1. AgLi4F5 (I4/mmm, No. 139): DFT-PBEsol minimum optical phonon frequency ω_min at the Γ point (imaginary modes negative) -173.0 cm^-1
2. ordered Sc0.5In0.5N (Imma, No. 74): SevenNet-l3i5+D3(BJ) (machine-learned potential) incompressibility 187 GPa
3. Ti5Ge3 (P63/mcm, No. 193), (0001) biaxial strain, ε∥ = +2%, ε⊥ = 0: DFT-PBEsol avg. NN distance rNN 2.604 Å, shortest center-to-vertex distance in the Ge coordination polyhedron 2.613 Å, longest Ge–neighbour distance in the first coordination sphere 3.087 Å
4. PbFe2Mn2O8 (P21/c, No. 14): PBE+U heat of formation -1.6 eV/atom
5. CoAl (Pm-3m, No. 221), in the unit cell of TiCo: DFT-PBEsol avg. NN distance rNN 2.548 Å, Al-site bond length averaged over the 8 nearest neighbours 2.548 Å
6. orthorhombic MgSiN2 (Pna21), +2.4% shear strain between [001] and [010]: WC me* 0.35 m_0
7. ordered Zn0.5Cd0.5In2Se4 (C2, No. 5), [001] axis strained uniaxially by -0.5%: DFT (r2SCAN) V/N 28 Å3/atom
8. Al2BaB2O7 (R32, No. 155), biaxial ε∥ = -3%, (0001) plane: HSE06@PBE calculated lowest direct bandgap 6.410 eV; vs lab value: unstrained Al2BaB2O7 (R32): optical gap = 6.19 eV
9. ordered Sn0.5Si2.5Ge2C (Cm, No. 8), +2.4% axial strain along [100] at fixed cross-section: DFT-PBEsol density of states within about 0.4 eV of the Fermi energy 0.077 states/eV per atom
10. RuPbS4 (Cmmm, No. 65): DFT-PBEsol unit-cell parameter a 8.162 Å, b-axis lattice constant 8.215 Å, c-axis lattice parameter 3.847 Å, crystal density 5.620 g cm⁻³, avg. NN distance rNN 2.386 Å
11. CdPbCs2Br6 (Pmm2, No. 25): SevenNet-l3i5 (machine-learned potential) (remark: without LO-TO splitting) highest-frequency Γ mode without LO–TO splitting 149 cm^-1
12. NaLaHf2O6 (Fm-3m): DFT (LDA) (remark: doubtful) me* 2.41 m_0
13. WHfN2 (P-6m2, No. 187), biaxial ε∥ = +3%, (0001) plane: DFT-PBEsol density of states within about 0.2 eV of the Fermi energy 0.423 states/eV per atom, mean Fermi velocity ⟨vF⟩ 3.460 10⁵ m/s, strain-induced change in total energy 29.16 meV atom⁻¹, avg. in-plane stress (+ = tension) 14.23 GPa
14. hexagonal diamond elemental silicon (P63/mmc, No. 194), biaxial ε∥ = -0.5%, (10-10) plane: DFT (LDA) (remark: without LO-TO splitting) highest-frequency Γ mode without LO–TO splitting 519 cm^-1; vs lab value: unstrained Si (4-layer polytype, P63/mmc): highest zone-centre phonon = 516 cm⁻¹ (powder, Raman at room temperature)
15. TiWO4 (Pmn21, No. 31), under an applied pressure of 6 GPa: LAK density of states within about 0.4 eV of the Fermi energy 0.411 states/eV per atom
16. Bi3SbTe6 (C2/m): PET-OMat-S+D3(BJ) (machine-learned potential) V/N 33 Å3/atom
17. A-type Y2O3 (P-3m1): CHGNet 0.3.0 (machine-learned potential) V/N 14 Å3/atom; vs lab value: Y2O3 (Ia-3): volume = 14.87 Å³/atom (diffraction)
18. Cu3Li3PAs (P3m1, No. 156): DFT-PBEsol unit-cell parameter a 4.067 Å, c-axis lattice parameter 7.457 Å, crystal density 4.934 g cm⁻³, avg. NN distance rNN 2.400 Å
19. PdPtNi2 (Pmmm, No. 47): revPBE density of states within about 0.2 eV of the Fermi energy 1.442 states/eV per atom, mean Fermi velocity ⟨vF⟩ 2.605 10⁵ m/s, spin polarization around the Fermi energy -66.37 %, maximum local spin moment 0.765 μB
20. ScCu3In2O6 (C2/m), +2.4% biaxial strain in the (001) plane, other dimensions held: MACE-MPA-0 (machine-learned potential) strain-induced change in total energy 10.49 meV atom⁻¹, avg. in-plane stress (+ = tension) 4.790 GPa
21. GeSiCSn (Pmm2), at 4 GPa: PBE+D3 density of states within about 0.2 eV of the Fermi energy 0.260 states/eV per atom, mean Fermi velocity ⟨vF⟩ 8.727 10⁵ m/s
22. MoCrN2 (P-3m1, No. 164), biaxial ε∥ = +3%, (0001) plane: PET-MAD-S 1.6 (machine-learned potential) strain-induced change in total energy 22.85 meV atom⁻¹, avg. in-plane stress (+ = tension) 12.88 GPa
23. Sb2STe2, 2D sheet, biaxial strain ε∥ = +1.5%: PBE+D2 (remark: doubtful: the k-points may have missed a band edge, or a crossing of bands) CBM depth below vacuum 5.0 eV
24. SnC2 (P-3m1, No. 164): DFT-PBE V/N 13 Å3/atom
25. Al3Cu2Ag (P4/mmm, No. 123), in the unit cell of CoCu2Al3: DFT-PBEsol density of states within about 0.2 eV of the Fermi energy 0.278 states/eV per atom
26. ordered In0.5Ga0.5N (P-4m2, No. 115), [100] axis strained uniaxially by -2%: DFT-PBEsol strain-induced change in total energy 3.610 meV atom⁻¹, uniaxial stress σ (positive in tension) -4.247 GPa
27. Ni4B3 (C2/c), +2% biaxial strain in the (001) plane: DFT-PBE density of states within about 0.4 eV of the Fermi energy 0.435 states/eV per atom, strain-induced change in total energy 8.712 meV atom⁻¹, avg. in-plane stress (+ = tension) 7.555 GPa
28. Zr4SSe7 (Pm), on the lattice of Sn4SSe7: r2SCAN+D3(BJ) calculated band gap 0.7 eV
29. Al2InSc3N6 (P3m1, No. 156): LDA (VWN) harmonic mean of the directional hole effective masses 0.551 m_0
30. SrZrO3 (Cm): DFT-PBE Sr-site bond length averaged over the 7 nearest neighbours 2.620 Å
31. MgPbS2 (P3m1, No. 156): MACE-MPA-0 (machine-learned potential) heat of formation -0.9 eV/atom
32. ordered In0.5Ga0.5Se0.5Te0.5 (Cm, No. 8): DFT (LDA) (remark: doubtful: it includes the strain energy of another functional's geometry) heat of formation -0.4 eV/atom